| formula | symmetry | system | theory | remark | result | experiment |
|---|---|---|---|---|---|---|
| In2GaN3 | C2/m, #12 | neutral In-site vacancy (V_In), biaxially strained by +2.25% in the (10-10) plane ({211} in cubic notation), cell of 24 atoms, elemental reference states | DFT (PBEsol) | doubtful: it includes the strain energy of another functional's geometry | formation energy E_f 3.69 eV | - |
| HfZrTi2Si4 | Pm | - | SevenNet-0 (machine-learned potential) | - | bulk modulus B0 140 GPa | - |
| ZrSnSi2O8 | Cm | - | rigid-ion Morse (force field) | - | cell volume per atom 24.2 Å³/atom | - |
| FeB-type HfSi | - | (100) slab, 6.8 Å thin film | r2SCAN meta-GGA | - | average nearest-neighbor distance 2.528 Å; film thickness t from the outermost nuclear positions 5.194 Å; shortest interatomic distance d_min 2.417 Å | - |
| NbVAsP | Imm2 | - | DFT (PBE) | - | formation energy per atom -0.71 eV atom⁻¹ | - |
| ScInN2 | P4/mmm, #123 | - | SCAN | - | calculated direct band gap 1.190 eV | - |
| HfSnO4 | P-42_1m, #113 | - | HSE06@PBE | - | calculated direct band gap 4.062 eV | - |
| Al2PSb | R3m, #160 | (11-20) slab, 6.2 Å thin film | rSCAN | - | ionization energy 5.31 eV | - |
| Pd2Au3 | C2/m, #12 | - | EAM (force field) | - | bulk modulus B0 175 GPa | - |
| 3R-MoS2 | R3m, #160 | two-dimensional crystal, layer count 1 | DFT-LDA | - | ionization energy 6.17 eV | MoS2 (2H monolayer, P63/mmc): ionisation energy 6.02 eV (monolayer, UPS) |
| NbIrSi | Pnma, #62 | (001) slab, 10.9 Å thin film | revPBE | doubtful: it includes the strain energy of another functional's geometry | surface energy 2.79 J/m² | - |
| orthorhombic RuB2 | - | (100) slab, 7.1 Å thin film | rVV10 | doubtful: it includes the strain energy of another functional's geometry | surface energy 2.77 J/m² | - |
| MoSeTe | Pmma, #51 | two-dimensional crystal, layer count 1 | DFT-LDA | - | electron affinity 4.05 eV | - |
| tetragonal ZrO2 | - | Y at the Zr position (Y_Zr), 1 of 8 replaced | WC | doubtful: it includes the strain energy of another functional's geometry | substitution energy E_sub 2.17 eV | - |
| NbW2S6 | Cm, #8 | two-dimensional crystal, layer count 1 | rVV10 | - | energy of cleavage 0.49 J/m² | - |
| lonsdaleite (C) | P63/mmc | (0001) surface, 8.3 Å film, hydrogen-capped | PBE+D3(BJ) | - | electron affinity 0.90 eV | - |
| Ge2SeS3 | C2, #5 | - | DFT (PBEsol) | doubtful | hole effective mass (harmonic mean over directions) 0.536 m_0 | - |
| YNi2B2C | I4/mmm, #139 | (100) slab, 7.0 Å thin film | DFT (PBEsol) | - | electron work function 4.18 eV | - |
| Sr2CuNi3As4 | C222, #21 | - | DFT (PBE) | - | DOS near EF (about ±0.4 eV) 0.564 states/eV per atom; mixing enthalpy with respect to I4/mmm SrNi2As2 and I4/mmm SrCu2As2 5.178 meV per atom | - |
| FePd | P6_3/mmc, #194 | - | MACE-MPA-0 (machine-learned potential) | without LO-TO splitting | highest phonon wavenumber at q = 0 (without LO–TO splitting) 226 cm^-1 | - |
| antiperovskite Li3OBr | - | neutral O-site vacancy (V_O), 40-atom supercell, elemental reference states | MACE-MPA-0+D3(BJ) (machine-learned potential) | - | formation energy E_f 5.73 eV | - |
| HfGe2Si3N8 | Pm, #6 | - | r2SCAN+D3(BJ) | doubtful: it includes the strain energy of another functional's geometry | formation energy per atom -0.90 eV atom⁻¹ | - |
| YCoC2 | Amm2, #38 | (010) slab, 4.5 Å thin film | revPBE | doubtful: it includes the strain energy of another functional's geometry | surface energy 2.06 J/m² | - |
| Zn2STe | R3m, #160 | P at the S position (P_S), 1 of 7 replaced | DFT (PBE) | - | lattice parameter a 4.073 Å; length of lattice vector c 20.43 Å; mean dopant-site bond length (CN = 4) 2.336 Å; relative change in volume per atom -0.476 % | - |